{"formula": "aluminum orthotantalate", "sg": "F-43m, no. 216", "case": "keeping the GaTaO4 lattice", "xc": "HSE06", "calculated E_gap [eV]": 6.4}
{"formula": "NbAu4", "sg": "I4/m", "xc": "HSE06", "calculated E_gap [eV]": 0.0}
{"formula": "Y2PtCu", "sg": "Amm2, no. 38", "case": "keeping the La2PtCu lattice", "xc": "r2SCAN", "calculated E_gap [eV]": 0.0}
{"formula": "Pb3Sn2SeTe4", "sg": "R-3m, no. 166", "case": "biaxial ε_∥ = -0.8%, (11-20) plane", "xc": "r2SCAN", "calculated E_gap [eV]": 0.5}
{"formula": "LiTiIrSn", "sg": "F-43m", "xc": "HSE06", "calculated E_gap [eV]": 1.8}
{"formula": "Ga2NSb", "sg": "Pmc2_1, no. 26", "case": "uniaxially strained by -1.2% along [100]", "xc": "HSE06", "calculated E_gap [eV]": 0.0}
{"formula": "BaBi2S4", "sg": "R-3m, no. 166", "xc": "HSE06", "calculated E_gap [eV]": 1.7}
{"formula": "Zr3Cu2", "sg": "I4/mmm, no. 139", "case": "at 4 GPa", "xc": "r²SCAN+SOC", "calculated E_gap [eV]": 0.0}
{"formula": "SrCO3", "sg": "R3m", "xc": "HSE06", "calculated E_gap [eV]": 6.3}
{"formula": "ScGa2N3", "sg": "Imm2, no. 44", "xc": "PBEsol", "calculated E_gap [eV]": 2.4}
{"formula": "ScAu2AgGa2", "sg": "P-3m1, no. 164", "case": "keeping the YAu2AgGa2 lattice", "xc": "HSE06", "calculated E_gap [eV]": 0.0}
{"formula": "WMo5", "sg": "Cmmm", "xc": "HISS", "calculated E_gap [eV]": 0.0}
{"formula": "SrMg2La", "sg": "P4/mmm", "xc": "WC+SOC", "calculated E_gap [eV]": 0.0}
{"formula": "MgZn3O4", "sg": "Cmmm, no. 65", "case": "-2.4% axial strain along [100] at fixed cross-section", "xc": "HSE06", "calculated E_gap [eV]": 3.3, "measured": "Mg0.25Zn0.75O (alloy, wurtzite, P63mc): band gap 3.8 eV (film, 300 K, optical absorption)"}
{"formula": "Sc3In2YN6", "sg": "P-3m1, no. 164", "xc": "HSE06", "calculated E_gap [eV]": 1.8}
{"formula": "Rb4Li2BiSb", "sg": "Amm2", "case": "+3% uniaxial strain along [001], other dimensions held", "xc": "GW (G0W0 from r²SCAN)", "calculated E_gap [eV]": 1.3}
{"formula": "calcium disulphide", "sg": "I4/mcm, no. 140", "case": "keeping the BaS2 lattice", "xc": "GLLB-SC", "calculated E_gap [eV]": 2.6}
{"formula": "Ba2STe", "sg": "R3m, no. 160", "xc": "DD-RSH-CAM", "calculated E_gap [eV]": 2.9}
{"formula": "Ga3AlSb4", "sg": "Amm2, no. 38", "xc": "r²SCANh", "calculated E_gap [eV]": 1.0}
{"formula": "V2TiS5Te", "sg": "P3m1, no. 156", "xc": "HISS", "calculated E_gap [eV]": 0.0}
{"formula": "SrLi6F8", "sg": "R-3, no. 148", "xc": "HSE06", "calculated E_gap [eV]": 9.8}
{"formula": "SrHg2Ge2", "sg": "I4/mmm", "xc": "PBEsol", "calculated E_gap [eV]": 0.0}
{"formula": "BN", "sg": "F-43m", "case": "+0.5% biaxial strain in the (111) plane", "xc": "r2SCAN", "calculated E_gap [eV]": 4.9, "measured": "unstrained BN (zincblende, F-43m): band gap 6.4 eV (300 K)"}
{"formula": "Fe3PtNi2", "sg": "P3m1, no. 156", "xc": "r2SCAN", "calculated E_gap [eV]": 0.0}
{"formula": "NaCaLuH6", "sg": "P-6", "case": "at 10 GPa", "xc": "HSE06", "calculated E_gap [eV]": 4.3}
{"formula": "SrMgAuGa", "sg": "R3m, no. 160", "xc": "r²SCAN+SOC", "calculated E_gap [eV]": 0.0}
{"formula": "Ge3Si3C2", "sg": "R3m", "xc": "BEEF-vdW", "calculated E_gap [eV]": 0.0}
{"formula": "CsRb3S2", "sg": "P-4m2, no. 115", "xc": "r²SCAN+D3(BJ)", "calculated E_gap [eV]": 2.2}
{"formula": "TiSiO4", "sg": "Cmmm", "case": "at 5 GPa", "xc": "PBE0", "calculated E_gap [eV]": 3.4}
{"formula": "B7N5P2", "sg": "I-4m2, no. 119", "case": "at 20 GPa", "xc": "LDA", "calculated E_gap [eV]": 0.4}
{"formula": "La3ScS6", "sg": "P3m1, no. 156", "xc": "SCAN0", "calculated E_gap [eV]": 3.7}
{"formula": "Ba2Ga2O5", "sg": "C2/m, no. 12", "case": "keeping the Ba2In2O5 lattice", "xc": "r2SCAN", "calculated E_gap [eV]": 2.1}